Computed values

AlB2-type magnesium diboride
functional: PBEsol
effective isotropic shear modulus μ: 123 GPa
effective isotropic Young modulus Y: 290 GPa
polycrystalline Poisson's ratio ν: 0.182
second-order elastic constant C$_{11}$: 432 GPa
second-order elastic constant C$_{12}$: 61.9 GPa
second-order elastic constant C$_{13}$: 38.0 GPa
measured: shear modulus = 115.3 GPa (ceramic, resonant ultrasound spectroscopy), Young's modulus = 272.5 GPa (ceramic, resonant ultrasound spectroscopy), Poisson's ratio = 0.183 (ceramic, resonant ultrasound spectroscopy)